compound & space group & method & εs & measured \\
\hline
AgCuGa2Se4 & I-4, #82 & DFT-r2SCAN & 11.5 & - \\
InF2 & C2/c & DFT-r2SCAN & 15.2 & - \\
Sr2MoO5 & C2/m, #12 & DFT-r2SCAN & 10.0 & - \\
Ca2Mo3O8 & P-1, #2 & r2SCAN+U and HSE06 & 13.2 & - \\
K2SnO2 & P212121 & DFT-r2SCAN & 8.4 & - \\
BaMg2Bi2 & P-3m1, #164 & r2SCAN and r2SCAN+rVV10 & 16.0 & - \\
Si2ON2 & Cmc21 & DFT-r2SCAN & 5.9 & static permittivity 6.17 (dielectric measurement at 1 MHz) \\
BaSnS2 & P21/c, #14 & r2SCAN and r2SCAN+rVV10 & 15.2 & - \\
Ba3MgTa2O9 & P-3m1 & DFT-r2SCAN & 28.0 & static permittivity 25 (complex perovskite, ceramic, microwave frequency) \\
BaCaAuBi & F-43m, #216 & r2SCAN and r2SCAN+rVV10 & 36.3 & - \\
CsLiSO3·2H2O & Cm, #8 & DFT-r2SCAN & 5.7 & - \\
gallium orthoniobate & Pnc2, #30 & DFT-r2SCAN & 25.6 & - \\
ordered Mg0.5Zn0.5Te & Pmn21, #31 & r2SCAN and r2SCAN+rVV10 & 8.7 & - \\
SrCaSi2P4 & I-4, #82 & DFT-r2SCAN & 18.1 & - \\
Cs3Er2I9 & P63/mmc, #194 & r2SCAN and r2SCAN+rVV10 & 7.5 & - \\
CsTa(PO4)2 & C2/m, #12 & DFT-r2SCAN & 8.6 & - \\